Simulation summary

Q: What does r²SCANh give for RbScS<sub>2</sub> (P6<sub>3</sub>/mmc, no. 194)?
A: The theoretical E<sub>gap</sub> is 2.82 eV.

Task: estimate the TPSS result for aluminum orthovanadate (F-43m, no. 216).
Answer: theoretical E<sub>gap</sub> 3.69 eV

Q: What does HSE06 give for ordered NaCl<sub>0.75</sub>Br<sub>0.25</sub> (Pm-3m, no. 221)?
A: The theoretical E<sub>gap</sub> is 6.21 eV.

Task: estimate the HSE06 result for zinc-blende MgSe (F-43m) (+2.4% shear strain between [001] and [110]).
Answer: theoretical E<sub>gap</sub> 3.57 eV
Experiment gives unstrained MgSe (zinc blende, F-43m) a band gap of 4.05 eV (300 K).

Q: What does HSE06 give for FrCsAt2 (P4/mmm)?
A: The theoretical E<sub>gap</sub> is 3.54 eV.

Q: What does HISS give for Al3GaC2O2 (Fmm2) (+1.6% uniaxial strain along [010], other dimensions held)?
A: The theoretical E<sub>gap</sub> is 2.52 eV.

Q: What does HSE06 give for Ba3Ca (Pm-3m)?
A: The theoretical E<sub>gap</sub> is 0.00 eV.

Task: estimate the LDA result for KGaSSe (C2/m, no. 12).
Answer: theoretical E<sub>gap</sub> 1.16 eV

Q: What does r²SCAN give for HgCd<sub>3</sub>S<sub>3</sub>Te (R3m, no. 160)?
A: The theoretical E<sub>gap</sub> is 0.00 eV.

Q: What does HISS give for La<sub>3</sub>YSc<sub>4</sub>Sb<sub>4</sub> (I4mm, no. 107)?
A: The theoretical E<sub>gap</sub> is 0.00 eV.

Q: What does PBE0 give for Y2O2S (C2/c) (on the lattice of Bi2O2S)?
A: The theoretical E<sub>gap</sub> is 3.87 eV.
As measured, unstrained Y2O2S (P-3m1) has a band gap of 4.8 eV.

Task: estimate the r²SCAN+D4 result for MgCd<sub>2</sub>HgS<sub>4</sub> (I-42m, no. 121) (biaxial ε<sub>∥</sub> = -0.5%, (001) plane).
Answer: theoretical E<sub>gap</sub> 1.63 eV